Simulation summary

At the r2SCAN+rVV10 level, Pt3PdSe4 (Cmmm, orthorhombic) shows a net magnetic moment μ of 0.00 μ_B/atom.
According to DFT-r2SCAN, BaIn4 (I4/mmm) has a net magnetic moment μ of 0.00 μ_B/atom.
According to DFT-r2SCAN, Fe2SrBaO5 (Immm, orthorhombic) has a net magnetic moment μ of 0.00 μ_B/atom.
At the DFT-r2SCAN level, Cu7Li4S7 (P3m1, trigonal) shows a net magnetic moment μ of 0.00 μ_B/atom.
According to rev-vdW-DF2, LiSO3F (C2/m) has a vacuum level offset ΔE_vac between the two sides of an isolated layer of 0.00 eV.
According to DFT-r2SCAN, Mg2Th (P6/mmm, hexagonal) has a net magnetic moment μ of 0.00 μ_B/atom.
According to DFT-r2SCAN, Mn2NaN3 (C2/m, monoclinic) (remark: the magnetic order is undecided) has a maximum on-site magnetic moment of 2.95 μB, a μ_0M of 0.00 T, an absolute spin polarisation at the Fermi level of 0.0 % and an energy gain of the FM state over the most stable alternative spin configuration of -3 meV per magnetic atom.
At the DFT-r2SCAN level, PbNa2O3 (C2/c, monoclinic) shows an E_form of -1.45 eV atom⁻¹. Measurements on PbNa2O3 (phase not stated) find a formation enthalpy of -205 kcal/mol (298 K).
According to DFT-r2SCAN, A-type Tb2O3 (remark: 4f moments left out) has a net magnetic moment μ of 0.00 μ_B/atom.
At the DFT-PBE level, Os3Re (P6_3/mmc, hexagonal) shows a ρ_calc of 21.81 g cm⁻³, an E_hull (compound itself excluded from the hull) of -41 meV/atom, an atomisation energy per atom of 8.35 eV atom⁻¹ and a density of states at the Fermi energy of 0.61 per eV per atom.
At the DFT-r2SCAN level, Hg2La (P6/mmm, hexagonal) shows a volume of 26.5 Å3/atom. When it is measured, the volume is 25.83 Å³/atom (diffraction).
At the DFT-PBE level, MoCrHg2F6 (I4/mmm, tetragonal) shows a ρ_calc of 3.90 g cm⁻³, an E_hull (compound itself excluded from the hull) of 147 meV/atom, an atomisation energy per atom of 3.58 eV atom⁻¹ and a density of states at the Fermi energy of 1.08 per eV per atom.